Calculated properties

At the HSEsol+SOC level, Ca2PdAu3In2 (P3m1) shows a N(E) within ~0.2 eV of E<sub>F</sub> of 0.386 states/eV per atom. According to r²SCAN+rVV10, the zirconium niobium tin selenide Zr<sub>2</sub>NbSn<sub>2</sub>Se<sub>10</sub> (P3m1) has a theoretical density of 5.710 g cm⁻³, a mean nearest-neighbour (NN) spacing of 2.683 Å, a lattice parameter a of 3.752 Å, a cell parameter along the c axis of 31.07 Å and an average Nb-site bond length (6 nearest neighbors) of 2.655 Å. At the CHGNet 0.3.0 (machine-learned potential) level, PrNi<sub>5</sub> intermetallic (P6/mmm) (+0.8% isotropic strain within the (0001) plane) shows an atomic volume of 14.2 Å^3/atom. As measured, unstrained PrNi5 (P6/mmm) has a volume of 14.12 Å³/atom (diffraction). At the PBEsol level, Rh<sub>4</sub>NiCu<sub>5</sub> intermetallic (P3m1) (-1% isotropic strain within the (0001) plane) shows a spin polarization near the Fermi level of -13.47 %, a maximum local spin moment of 0.642 Bohr magnetons, an energy difference ΔE with respect to the unstrained lattice of 3.371 meV/atom and an average in-plane stress (tensile positive) of -4.646 GPa.